First-principles data

| crystal | space group | system | theory | remark | result | measured |
|---|---|---|---|---|---|---|
| B2TaNbO8 | I-4m2, no. 119 | - | MACE-MPA-0 (machine-learned potential) | - | incompressibility 238 GPa | - |
| Si2N2O (110) | Cmc21, no. 36 | 4.7 Å thick | PBE+D3(BJ) | - | conduction band minimum below the vacuum level 3.41 eV | - |
| GaInO3 | R32, no. 155 | Pb_Ga center, on 1 of 8 sublattice sites | DFT (PBEsol) | - | substitution energy 3.14 eV | - |
| SnIn3Au2 | R-3m, no. 166 | Cd_Au center (next to 5 In and 3 Sn), 25% Cd doping | r2SCAN meta-GGA | - | a 4.698 Å; c 46.76 Å; average distance from the impurity site to the 8 nearest atoms 2.978 Å; relative variation of the volume per atom 3.320 % | - |
| 2H-TaS2 | P63/mmc, no. 194 | nanosheet, 3-layer | PBE+D3(BJ) | - | energy of cleavage 0.55 J m-2 | - |
| Te | C2, no. 5 | - | PBEsol+D3(BJ) | - | atomic volume 30.2 Å^3/atom | Te (P3221): volume = 33.77 Å³/atom (diffraction) |
| Rb2KVF6 | Fm-3m | - | PW91 | - | largest atomic spin magnetic moment 1.836 μ_B | - |
| Ga2SeS | - | V_Ga^× center (next to 1 Ga and 3 Se) in a sheet, 36-site supercell | DFT (PBEsol) | - | vertical height h between the lowest and highest atoms 4.996 Å; mean outward displacement of first-shell atoms from the defect site -0.690 Å; maximum change in position of a host atom 1.018 Å | - |
| Hf2GeSiO8 | C2, no. 5 | - | mBJ | - | computed largest gap near E_F 6.407 eV; computed E_gap (HOMO-LUMO) 6.407 eV | - |
| SnHfSO3 | Cm, no. 8 | - | DFT (PBE) | doubtful: the cell and its end members may not have kept one structure | energy of mixing ΔE_mix (reference states: HfSnO4 and HfSnS4, both in space group P-421m) 107.0 meV/atom | - |
| Cd2ZnMg3S3Se3 | P31m, no. 157 | - | DFT (PBEsol) | - | orientationally averaged electronic relative permittivity ε_r,∞ 5.575; long-wavelength index of refraction (isotropic average) 2.361 | - |
| InGaAl3As5 | R3m | (11-20) surface, 6.2 Å film | DFT (PBE) | - | surface energy σ 0.63 J m-2 | - |
| 1T-HfSe2 | P-3m1 | sheet, 2 layers | DFT (PBE) | - | ionization potential (IP) 5.46 eV | - |
| MgSn3O4 | P21/m | - | HSE06@PBE | - | computed electronic band gap 0.85 eV | - |
| Sn3Ge3N8 | P-6, no. 174 | - | SevenNet-l3i5 (machine-learned potential) | - | incompressibility 114 GPa | - |
| CuPt (100) | C2/m, no. 12 | 10.6 Å thick | DFT-LDA | - | workfunction 4.94 eV | - |
| Bi3SbTe6 | Pm, no. 6 | - | r²SCAN+D3(BJ) | - | average layer-to-layer distance 10.45 Å | - |
| CoRh (11-20) | P-6m2, no. 187 | 6.6 Å thick | DFT (PBE) | - | density of states within about 0.2 eV of the Fermi energy 1.299 states/eV per atom; spin polarization around the Fermi energy -41.86 %; largest atomic spin magnetic moment 2.086 μ_B | - |
| γ-GaSe | - | - | PBE+D3(BJ) | - | atomic volume 24.4 Å^3/atom | GaSe (P63/mmc): volume = 24.13 Å³/atom (diffraction) |
| PtZrGe2 | Pmn21, no. 31 | - | DFT (PBE) | - | atomic volume 18.1 Å^3/atom | - |
| kesterite SnZnCu2S4 | - | V_Sn^× center, 32-atom supercell, elemental reference states | DFT (PBE) | doubtful: it includes the strain energy of another functional's geometry | defect formation enthalpy ΔH_f 2.34 eV | - |
| AgCo2Ta (110) | Fm-3m, no. 225 | 8.5 Å thick | DFT (PBE) | - | surface energy σ 1.91 J m-2 | - |
| Al2AsSb | P3m1, no. 156 | - | PET-MAD-S 1.6 (machine-learned potential) | - | modulus of rigidity (Hill average) 32.08 GPa; VRH-averaged elastic modulus E 81.38 GPa; elastic stiffness coefficient c11 102.9 GPa; elastic stiffness coefficient c12 39.79 GPa; elastic stiffness coefficient c13 28.67 GPa; elastic stiffness coefficient c33 127.1 GPa | - |
| SiS2 | P21/c, no. 14 | nanosheet, 3-layer | PBE+D3 | doubtful | electron band mass 0.91 mₑ | - |